Q: What does BEEF-vdW give for Cr2O3 [R-3c]?
A: The cell volume per atom is 9.9 Å3/atom.
In experiments on Cr2O3 (R-3c), the volume is 9.64 Å³/atom (diffraction).

Task: estimate the HSEsol result for trigonal ZnMn₂As₂ [#164].
Answer: cell volume per atom 19.6 Å3/atom
Experimentally, ZnMn2As2 (P-3m1) has a volume of 19.13 Å³/atom (diffraction).

Q: What does r²SCAN+D4 give for ScCl3 [R-3]?
A: The cell volume per atom is 26.1 Å3/atom.
Measurements on it find a volume of 26.11 Å³/atom (293 K, diffraction).

Q: What does r²SCAN+D3 give for tetragonal Ag₂KPS₄ [#121]?
A: The cell volume per atom is 22.0 Å3/atom.
When Ag2KPS4 (I-42m) is measured, the volume is 22.56 Å³/atom (diffraction).